Simulation summary

With GGA-PBE, we obtain for a (110) thin film of ZnTe (zinc telluride) (thickness ≈ 9 Å) a calculated bandgap of 1.74 eV.

With PBEsol+D3(BJ)+U, we obtain for a 2D form of brucite-type H2ZnO2 (3-layer slab) a calculated bandgap of 2.71 eV.

Calculations on CdZnSSe in P3m1 with HSE06@PBE yield a calculated bandgap of 1.43 eV. Experiment gives Cd0.5Zn0.5S0.5Se0.5 (wurtzite, P63mc) a band gap of 2.45 eV (film, 300 K, optical transmission).

With GGA-PBE, we obtain for the (11-20) face of CdZn4S4Te in R3m (4.0 Å thick film) a calculated bandgap of 2.56 eV.

With GGA-PBE, we obtain for the (11-20) face of intermetallic NiAl2 in P-3m1 (7.0 Å thick film) a calculated bandgap of 0.00 eV.

With GGA-PBEsol, we obtain for the (100) face of La2Co2O3Se2 in I4/mmm (4.0 Å thick film) (remark: not the ground state) a calculated bandgap of 0.00 eV. Experimentally, bulk La2Co2O3Se2 (I4/mmm) has an optical gap of 1.4 eV (powder, absorption onset).

Calculations on GaAlO3 in R-3 with GGA-PBEsol yield a calculated bandgap of 4.03 eV. In the lab, GaAlO3 (alloy, R-3c) shows a band gap of 6.45 eV (film, XPS energy-loss onset).

Calculations on the (11-20) face of NbVN2 (niobium vanadium nitride) in P3m1 (6.1 Å thick film) with WC (remark: doubtful: the gap is so narrow that the bands may be crossed or inverted) yield a calculated bandgap of 0.05 eV.

With HSEsol, we obtain for In2Al3As2P3 in Cm a calculated bandgap of 1.61 eV.

With HSE06@PBE, we obtain for KLaHf2O6 (potassium lanthanum hafnium oxide) in I-42m (remark: doubtful) a calculated bandgap of 6.01 eV.

With DFT-LDA, we obtain for Ga6TeSe5 in Cm a calculated bandgap of 0.61 eV.

With HSE06@PBE, we obtain for defect chalcopyrite CdGa2Se4 in I-4 a calculated bandgap of 2.27 eV. When CdGa2Se4 (I-4) is measured, the band gap is 2.43 eV.

With HSE, we obtain for Y2TaNbO8 (yttrium tantalum niobium oxide) in P2 a calculated bandgap of 5.06 eV.

With PBE0@PBE, we obtain for a 2D form of Cd2I2BrCl a calculated bandgap of 4.21 eV.

With DFT-LDA, we obtain for a 2D form of Bi2Te2Se in R-3m (3-layer slab) a calculated bandgap of 0.33 eV. Measurements on bulk Bi2Te2Se (R-3m) find a band gap of 0.3 eV.

With HSE03, we obtain for the (100) surface of KC in Immm (7.0 Å film) a calculated bandgap of 3.55 eV.